{"formula": "YGe3", "sg": "Cmcm", "case": "(150) surface", "xc": "DFT-r2SCAN", "work function φ [eV]": 3.93}
{"formula": "Pb2ZrS4", "sg": "Pbam", "xc": "DFT-HSE06", "theoretical Eg^dir [eV]": 1.80, "theoretical Eg^SOC [eV]": 1.43}
{"formula": "RhIrB(201)", "sg": "#62", "xc": "DFT-r2SCAN", "work function φ [eV]": 5.04}
{"formula": "ordered Mg₀.₂Zn₀.₈Te", "sg": "#82", "case": "gap: own, wavelength: 1550, thickness: 500", "xc": "r2SCAN with independent particles and HSEsol's gap, at 1550 nm", "index of refraction at λ = 1550 nm (if hν is below the direct bandgap)": 2.678, "Δn at 1550 nm (for hν < direct Eg)": 0.001}
{"formula": "Sr2Pt3ZnSi4", "sg": "P-4m2", "xc": "r2SCAN+rVV10", "net magnetic moment μ [Bohr magnetons per atom]": 0.00}
{"formula": "CuGa₂AsSe₂", "sg": "#119", "xc": "DFT-r2SCAN", "atomic volume [Å³/atom]": 22.1}
{"formula": "bilayer ruthenate Ca₃Ru₂O₇", "xc": "r2SCAN+DMFT at 600 K", "sensitivity of the electrical resistivity to a factor-of-ten decrease in the assumed scattering rate [%]": 13, "paramagnetic DMFT electronic thermal conductivity at 600 K [W m⁻¹ K⁻¹]": 1.9}
{"formula": "Ca₃PbS₄", "sg": "#166", "xc": "DFT-HSE06", "theoretical Eg^dir [eV]": 3.02}
{"formula": "Pr₂Si", "sg": "#62", "xc": "DFT-r2SCAN", "remark": "4f moments left out", "net magnetic moment μ [Bohr magnetons per atom]": 0.60}
{"formula": "Sc3GeS2", "sg": "P-3m1", "case": "spin-orbit: if heavy", "xc": "phonons alone in r2SCAN, at 300 K", "intrinsic (phonon-limited) resistivity ρ at 300 K [micro-ohm cm]": 35.98, "r2SCAN electron mean free path at 300 K, including any spin-orbit correction [nm]": 5.8}
{"formula": "holmium orthoferrite (HoFeO₃)", "xc": "r2SCAN+U", "atomic volume [Å³/atom]": 11.2, "measured": "volume = 11.22 Å³/atom (diffraction)"}
{"formula": "Sr₂Zn₃Ge", "sg": "#25", "xc": "DFT-r2SCAN", "RMS Fermi velocity vF,rms [10⁵ m/s]": 5.72, "plasma frequency ωp along a [eV]": 4.15, "b-axis plasma energy ħω_p [eV]": 3.71, "plasma frequency ωp along c [eV]": 4.25}
{"formula": "Sc6BeTe2", "sg": "P-62m", "xc": "anisotropic Eliashberg theory in r2SCAN", "r2SCAN superconducting critical temperature from the anisotropic Eliashberg equations [K]": 2.0}
{"formula": "manganese thiochromite (MnCr₂S₄)", "sg": "#12", "xc": "r2SCAN, Reuss's bound at 300 K", "r2SCAN Reuss-averaged bulk modulus at 300 K [GPa]": 67.3}
{"formula": "TmHgO", "sg": "#129", "xc": "DFT-r2SCAN", "atomic volume [Å³/atom]": 18.6}
{"formula": "Ti₃Re₂Pd", "sg": "#123", "xc": "DFT-r2SCAN", "shear modulus [GPa]": 86, "elastic modulus [GPa]": 227}
{"formula": "Cu₃SI₂", "sg": "#44", "xc": "the Boltzmann equation for a metal (on r2SCAN's electron-phonon coupling, with PBEsol's spin-orbit correction)", "r2SCAN electron mean free path at 300 K, including any spin-orbit correction [nm]": 4.1, "intrinsic (phonon-limited) resistivity ρ at 300 K [micro-ohm cm]": 66.96, "r2SCAN resistivity of a square wire of width 8 nm at 300 K, including any spin-orbit correction [micro-ohm cm]": 79.7, "Drude relaxation time at 300 K (r2SCAN, with any spin-orbit correction) [fs]": 12.0, "maximum-to-minimum directional resistivity ratio from r2SCAN with any spin-orbit coupling correction": 1.39, "electrical resistivity due to phonon scattering at 300 K in the direction of highest conductivity (r²SCAN plus any spin-orbit coupling correction) [micro-ohm cm]": 56.17}
{"formula": "Ag₂HgGeSe₄", "sg": "#121", "xc": "DFT-r2SCAN", "shear modulus [GPa]": 13, "elastic modulus [GPa]": 36}
{"formula": "MgGa₂SiN₄", "sg": "#31", "xc": "r2SCAN+rVV10", "theoretical Eg^dir [eV]": 3.68}
{"formula": "Lu₃Ni₆Al₂", "sg": "#229", "xc": "DFT-r2SCAN", "electron-phonon resistivity at 300 K [micro-ohm cm]": 41.8}
{"formula": "MgBeSn2P4", "sg": "I-4", "xc": "DFT-HSE06", "atomic volume [Å³/atom]": 22.2}
{"formula": "Mg₆GeO₈", "sg": "#225", "xc": "DFT-HSE06", "highest Γ-point phonon frequency without LO–TO splitting (HSE06) [cm^-1]": 645, "band strength A of the most intense infrared absorption with the HSE06 hybrid functional [km/mol per formula unit]": 5598, "volume-normalized sum of all IR mode intensities calculated with HSE06 [km/mol per Å³]": 60.11, "HSE06 intensity of the strongest IR band as a share of the total IR intensity [%]": 63, "HSE06 frequency of the most intense IR mode [cm^-1]": 411}
{"formula": "Ca2Mn(OH)6", "sg": "P21/c", "xc": "r2SCAN+U", "remark": "the magnetic order is undecided", "net magnetic moment μ [Bohr magnetons per atom]": 0.33}
{"formula": "BiZnO₃", "sg": "#146", "xc": "DFT-r2SCAN", "shear modulus [GPa]": 34, "elastic modulus [GPa]": 95}